DFT results

WC predicts that YScV<sub>2</sub>O<sub>6</sub> (P-3m1) (nonmagnetic calculation) has a N(E) within ~0.2 eV of E<sub>F</sub> of 0.900 states/eV per atom.
PBE+rVV10L gives CSiO<sub>4</sub> (F-43m) a calculated bandgap energy of 5.57 eV.
LDA gives BaSrSnTiO6 (Pmm2) an E<sub>form</sub> of -3.10 eV/atom.
MACE-MPA-0 (machine-learned potential) gives Ba<sub>3</sub>Sn<sub>2</sub> (P4<sub>3</sub>2<sub>1</sub>2) (uniaxially strained by -1.5% along [001], zero transverse strain) an elastic strain energy of 1.429 meV atom⁻¹ and a uniaxial normal stress (compression negative) of -0.783 GPa.
As measured, MoN (P63mc) has a volume of 10.01 Å³/atom (diffraction). PBEsol gives B1-MoN (Fm-3m) an average volume per atom of 9.9 Å³ per atom.
PBEsol predicts that Ti4Ni7Ge6 (Im-3m) has a maximum site-projected spin moment of 0.001 μB.
In the lab, ZnGeP2 (I-42d) shows a Debye temperature of 428 K (chalcopyrite, calorimetric, 0 K value, low-temperature specific heat). r²SCAN predicts that chalcopyrite ZnGeP2 (I-42d) has a Debye temperature from elastic constants of 443.4 K.
LAK predicts that CsAuBr2Cl (Cm) (+2% biaxial strain in the (100) plane) has a calculated bandgap energy of 0.55 eV.
rVV10 predicts that SnWS<sub>2</sub>Se<sub>2</sub> (P3m1) has a softest optical mode frequency at q = 0 (negative if unstable) of 24.91 cm^-1.
PBE predicts that CaCu<sub>2</sub>O<sub>2</sub> (I4<sub>1</sub>/amd) (uniaxially strained by -1.6% along [110]) has a calculated bandgap energy of 1.44 eV.
When NiO (Fm-3m) is measured, a = 4.195 Å (α, NaCl type) and the density is 6.8 g/cm³ (crystallised). PBEsol predicts that NiO (Fm-3m) (remark: not the ground state) has a unit-cell parameter a of 4.113 Å, a volumetric mass density of 7.129 g/cm³ and a mean distance to the closest neighbouring atom of 2.057 Å.
r²SCAN predicts that ordered Mg<sub>0.25</sub>Cd<sub>0.25</sub>Zn<sub>0.5</sub>S (P3m1) (+1% biaxial strain parallel to (0001)) has a unit-cell parameter a of 3.975 Å, a unit-cell parameter c of 12.87 Å, a volumetric mass density of 3.731 g/cm³, a mean distance to the closest neighbouring atom of 2.383 Å, a shortest Zn–X distance (X in the first shell) of 2.330 Å and a maximum first-shell bond length around zinc of 2.403 Å.
rSCAN predicts that Al<sub>3</sub>Sn (P6<sub>3</sub>/mmc) has a N(E) within ~0.2 eV of E<sub>F</sub> of 0.489 states/eV per atom.
PET-OMAD-S (machine-learned potential) gives Li<sub>13</sub>Ge<sub>5</sub> (P-3m1) a compression modulus of 34 GPa.
revTPSS gives ZnSn<sub>2</sub>O<sub>5</sub> (Cmcm) a calculated E<sub>g</sub> (direct) of 1.097 eV.
LDA gives Sc3NSe3 (P-62m) (+3% uniaxial strain along [11-20], other dimensions held) a N(E) within ~0.2 eV of E<sub>F</sub> of 0.063 states/eV per atom.
MACE-MPA-0+D3(BJ) (machine-learned potential) gives ordered ZnSn<sub>0.5</sub>Ge<sub>0.5</sub>O<sub>3</sub> (R3) an average volume per atom of 10.6 Å³ per atom.
SevenNet-l3i5 (machine-learned potential) gives Co2Cu3Al5 (P4/mmm) an elastic stiffness coefficient c<sub>44</sub> of 47.75 GPa.
PBE predicts that BaCd<sub>2</sub>P<sub>2</sub> (P-3m1) (+0.8% biaxial strain parallel to (0001)) (remark: doubtful) has an average electron effective mass of 0.14 m_0.
PBEsol predicts that MnFe<sub>3</sub>B<sub>4</sub> (Pm) (-1% biaxial strain parallel to (001)) has a maximum first-shell bond length around iron of 2.146 Å and an out-of-plane strain normal to (001) of 1.133 %.
r2SCAN+D3(BJ) gives RuO<sub>4</sub> (C2/c) a calculated bandgap energy of 2.58 eV.
PBE predicts that ordered Cd<sub>0.25</sub>Zn<sub>0.75</sub>S<sub>0.5</sub>Se<sub>0.5</sub> (P3m1) (external pressure of 4 GPa) has a unit-cell parameter a of 3.926 Å, a unit-cell parameter c of 13.10 Å, a volumetric mass density of 5.040 g/cm³, a mean distance to the closest neighbouring atom of 2.392 Å, a shortest Cd–X distance (X in the first shell) of 2.494 Å and a maximum first-shell bond length around cadmium of 2.564 Å.
Measurements on unstrained La2Si2O7 (P-1) find a volume of 13.17 Å³/atom (diffraction). r2SCAN+rVV10 predicts that La<sub>2</sub>Si<sub>2</sub>O<sub>7</sub> (Fd-3m) (uniaxially strained by -1.6% along [001]) has an average volume per atom of 11.2 Å³ per atom.
Measurements on GaAs (F-43m) find a volume of 22.59 Å³/atom (diffraction). RPBE gives rock salt GaAs (Fm-3m) an average volume per atom of 20.2 Å³ per atom.
LDA predicts that CdI2-type HfS<sub>2</sub> (+2% biaxial strain parallel to (0001)) has an elastic strain energy of 8.256 meV atom⁻¹ and an average in-plane normal stress (+ tensile, − compressive) of 3.300 GPa.
PBE predicts that Au2CuSn3 (P-3m1) has an E<sub>form</sub> of -0.15 eV/atom.
LDA gives ordered ZnS<sub>0.25</sub>Se<sub>0.25</sub>Te<sub>0.5</sub> (Pm) (external pressure of 1.5 GPa) an average electron effective mass of 0.11 m_0.
LDA gives BiSbSe<sub>4</sub> (P-6m2) (remark: doubtful: it includes the strain energy of another functional's geometry) an E<sub>form</sub> of -0.01 eV/atom.
PET-OMAD-S+D3(BJ) (machine-learned potential) predicts that In2AlP3 (P3m1) has a compression modulus of 74 GPa.
SCAN predicts that Ag1 F6 K2 W1 (Fm-3m) (remark: doubtful: a missing or small moment may come from starting with too little spin, or none) has a N(E) within ~0.2 eV of E<sub>F</sub> of 1.717 states/eV per atom.
PBE gives Cu<sub>2</sub>PbO<sub>2</sub> (C2/c) (remark: doubtful) a directionally averaged hole effective mass (harmonic mean) of 1.407 m_0.
Measurements on NiAs (P63/mmc) find a volume of 14.07 Å³/atom (diffraction). PET-OMat-S (machine-learned potential) gives NiAs (F-43m) an average volume per atom of 18.4 Å³ per atom.